BaMg2Si2Sr (space group P4mm) / HSE06 (remark: doubtful: it includes the strain energy of another functional's geometry) / E_form: -0.44 eV atom⁻¹
1T-niobium diselenide / r²SCAN+D3(BJ) / volume: 21.8 A^3/atom [experiment: NbSe2 (P-6m2): volume = 22.24 Å³/atom (diffraction)]